Simulation summary

Calculations on monoclinic Ba2AuIn3 intermetallic in Cm, no. 8 (pressurized to 2 GPa) with DFT (r2SCAN) (remark: without LO-TO splitting) yield a highest optical phonon frequency at Γ of 147 1/cm.
Calculations on orthorhombic Al1 As1 B3 P3 in Amm2, no. 38 (pressurized to 3 GPa) with DFT (r2SCAN) (remark: without LO-TO splitting) yield a highest optical phonon frequency at Γ of 722 1/cm.
With r2SCAN+rVV10, we obtain for trigonal S2 Se2 Sn1 Zr1 in P-3m1, no. 164 (remark: without LO-TO splitting) a highest optical phonon frequency at Γ of 340 1/cm.
With DFT-PBEsol, we obtain for tetragonal K1 Li2 S4 Sb1 in I-42m, no. 121 (applied [110]–[001] shear of +3%) (remark: without LO-TO splitting) a highest optical phonon frequency at Γ of 374 1/cm.
Calculations on rhombohedral cadmium mercury sulfide (Cd3Hg2S5) in R3m, no. 160 with SevenNet-l3i5+D3(BJ) (machine-learned potential) (remark: without LO-TO splitting) yield a highest optical phonon frequency at Γ of 291 1/cm.
With BEEF-vdW, we obtain for triclinic Br2 Ga1 I1 in P-1, no. 2 (pressurized to 8 GPa) (remark: without LO-TO splitting) a highest optical phonon frequency at Γ of 315 1/cm.
Calculations on orthorhombic titanium vanadium iridium oxide (TiVIr2O8) in Immm, no. 71 with DFT-PBEsol (remark: without LO-TO splitting) yield a highest optical phonon frequency at Γ of 743 1/cm.
With HSE06+D3(BJ), we obtain for trigonal Mo1 Re1 S3 Te1 in P3m1, no. 156 (remark: without LO-TO splitting) a highest optical phonon frequency at Γ of 491 1/cm.
Calculations on monoclinic O5 Sb2 Sr2 in C2/m, no. 12 with DFT-PBEsol (remark: without LO-TO splitting) yield a highest optical phonon frequency at Γ of 613 1/cm.
Calculations on chalcopyrite CGSe in I-42d, no. 122 with DFT-PBEsol (remark: without LO-TO splitting) yield a highest optical phonon frequency at Γ of 244 1/cm. Experimentally, CuGaSe2 (I-42d) has a highest zone-centre phonon of 257 cm⁻¹ (polarised infrared reflectivity).
Calculations on orthorhombic barium titanium oxide (Ba3Ti2O7) in Fmm2, no. 42 (uniaxial strain ε = -1.5% along [010]) with DFT-PBEsol (remark: without LO-TO splitting) yield a highest optical phonon frequency at Γ of 639 1/cm.
Calculations on CsRbSr2P2 in P4mm with PET-MAD-S 1.6 (machine-learned potential) (remark: without LO-TO splitting) yield a highest optical phonon frequency at Γ of 202 1/cm.
With DFT-PBEsol, we obtain for Ga2Te3 in I41md (+0.75% biaxial strain in the (001) plane) (remark: without LO-TO splitting) a highest optical phonon frequency at Γ of 250 1/cm.
Calculations on WNiB in Cmcm with DFT-PBEsol (remark: without LO-TO splitting) yield a highest optical phonon frequency at Γ of 754 1/cm.
With DFT (r2SCAN), we obtain for trigonal Ba1 P2 S8 Ti1 in P-3, no. 147 (remark: without LO-TO splitting) a highest optical phonon frequency at Γ of 609 1/cm.
Calculations on tetragonal N1 S3 Y4 in I4/mmm, no. 139 with DFT-PBEsol (remark: without LO-TO splitting) yield a highest optical phonon frequency at Γ of 395 1/cm.
Calculations on tetragonal zirconium vanadium phosphide (ZrV3P2) in I4mm, no. 107 with DFT-PBEsol (remark: without LO-TO splitting) yield a highest optical phonon frequency at Γ of 423 1/cm.
Calculations on hexagonal VSe (vanadium(II) selenide) in P6_3/mmc, no. 194 with hybrid DFT (HSE06) (remark: not the ground state; without LO-TO splitting) yield a highest optical phonon frequency at Γ of 263 1/cm.
Calculations on infinite-layer CaCuO2 (uniaxial strain ε = +2% along [100]) with DFT (r2SCAN) (remark: without LO-TO splitting) yield a highest optical phonon frequency at Γ of 626 1/cm. Experimentally, CaCuO2 (infinite-layer, P4/mmm) has a highest zone-centre phonon of 573 cm⁻¹ (film, 300 K, infrared reflectivity).
With MACE-MPA-0 (machine-learned potential), we obtain for orthorhombic Ag10PtAu intermetallic in Fmmm, no. 69 (-1.5% equibiaxial strain in (100)) (remark: without LO-TO splitting) a highest optical phonon frequency at Γ of 156 1/cm.
With DFT (r2SCAN), we obtain for TaAu2 in I4/mmm (remark: without LO-TO splitting) a highest optical phonon frequency at Γ of 147 1/cm.
With DFT-PBEsol, we obtain for orthorhombic barium silver gold telluride (BaAgAuTe2) in Cmme, no. 67 (remark: without LO-TO splitting) a highest optical phonon frequency at Γ of 196 1/cm.
With PET-MAD-S 1.6+D3(BJ) (machine-learned potential), we obtain for AuSnAs in R3m (remark: without LO-TO splitting) a highest optical phonon frequency at Γ of 263 1/cm.
Calculations on cubic Nb6NiGa intermetallic in Pm-3, no. 200 with PET-OMat-S (machine-learned potential) (remark: without LO-TO splitting) yield a highest optical phonon frequency at Γ of 264 1/cm.
Calculations on hexagonal tantalum hafnium boride (Ta2HfB6) in P6/mmm, no. 191 with SevenNet-0 (machine-learned potential) (remark: without LO-TO splitting) yield a highest optical phonon frequency at Γ of 817 1/cm.
With SevenNet-l3i5 (machine-learned potential), we obtain for trigonal sodium lithium zinc telluride (NaLiZnTe2) in P3m1, no. 156 (remark: without LO-TO splitting) a highest optical phonon frequency at Γ of 314 1/cm.
With DFT (r2SCAN), we obtain for GaAs in P42/mnm (+1.2% biaxial strain in the (001) plane) (remark: without LO-TO splitting) a highest optical phonon frequency at Γ of 276 1/cm. As measured, unstrained GaAs (F-43m) has a highest zone-centre phonon of 269.1 cm⁻¹ (polycrystal, 295 K, micro-Raman).
Calculations on tetragonal CaAuZn2Pb intermetallic in I4mm, no. 107 with HSE12s (remark: without LO-TO splitting) yield a highest optical phonon frequency at Γ of 143 1/cm.
With SevenNet-l3i5+D3(BJ) (machine-learned potential), we obtain for cubic potassium strontium osmium oxide (K2SrOsO6) in Fm-3m, no. 225 (remark: without LO-TO splitting) a highest optical phonon frequency at Γ of 801 1/cm.
Calculations on tetragonal Au1 Cd1 Cu1 Sn1 Te4 in I-4, no. 82 with DFT (r2SCAN) (remark: without LO-TO splitting) yield a highest optical phonon frequency at Γ of 180 1/cm.
Calculations on trigonal Ag3CuAl2 intermetallic in P3m1, no. 156 with PET-OMAD-S (machine-learned potential) (remark: without LO-TO splitting) yield a highest optical phonon frequency at Γ of 324 1/cm.
Calculations on orthorhombic MnAlSn intermetallic in Pnma, no. 62 (+1.6% equibiaxial strain in (001), other strain components zero) with DFT (r2SCAN) (remark: without LO-TO splitting) yield a highest optical phonon frequency at Γ of 372 1/cm.